DFT results

PtV4 (space group C2/m, monoclinic); AM05; density of states within about 0.2 eV of the Fermi energy: 1.100 states/eV per atom
ordered CdS0.5Se0.25Te0.25 (space group I-42m, tetragonal); HSE06; formation energy from the elements: -0.68 eV atom⁻¹
BaSr2Tl3S3Cl3 (space group Cm), +2% biaxial strain in the (001) plane, other dimensions held; M06-2X; calculated lowest direct bandgap: 5.250 eV
ordered BeZnSe1.5S0.5 (space group Cm, monoclinic); DD-r2SCANH; calculated electronic band gap: 3.98 eV
lithium niobite (LiNbO2), -3% uniaxial strain along [11-20]; r2SCAN+D3(BJ)-ATM; total energy per atom referenced to zero strain: 11.96 meV per atom; uniaxial stress (tension positive): -13.82 GPa
LiZrRuBi (space group F-43m); PBEsol; electron effective mass m*: 0.32 m₀
Ag2PbTe3 (space group Imm2, orthorhombic); r2SCAN; average volume per atom: 34.6 Å³ per atom
NiTi3 (space group P4/mmm, tetragonal), on the lattice of Zr3Ni; PBEsol; mean nearest-neighbour distance: 2.849 Å; average distance from the Ti site to its first coordination shell: 3.060 Å
AlBGa2P4 (space group R3m, rhombohedral), on the lattice of Ga2AlBAs4; r2SCAN; mean nearest-neighbour distance: 2.292 Å; average distance from the P site to its first coordination shell: 2.368 Å
Y2PtAg (space group Amm2); PBEsol; incompressibility: 92 GPa
SrTiO3 (space group R-3), -1.5% biaxial strain in the (10-10) plane; vdW-DF-cx; calculated lowest direct bandgap: 3.700 eV [measured: unstrained SrTiO3 (Pm-3m): smallest direct gap = 3.85 eV (spectroscopic ellipsometry at room temperature)]
NaCl-type strontium oxide; GW (G0W0 from r2SCAN); calculated electronic band gap: 5.18 eV [measured: band gap = 5.9 eV (rock-salt)]
Ag2MnGeS4 (space group I-4); HISS; average volume per atom: 22.3 Å³ per atom
NbB4 (space group P63/mmc); r2SCAN; average volume per atom: 8.8 Å³ per atom
PdV (space group P4/nmm, tetragonal), on the lattice of TaPd; PBEsol; product of resistivity and electron mean free path along the c direction: 21.05 10⁻¹⁶ Ω m²
ordered SrSe0.2S0.6Te0.2 (space group Cm, monoclinic); r2SCAN; total (electronic + ionic) dielectric constant: 11.8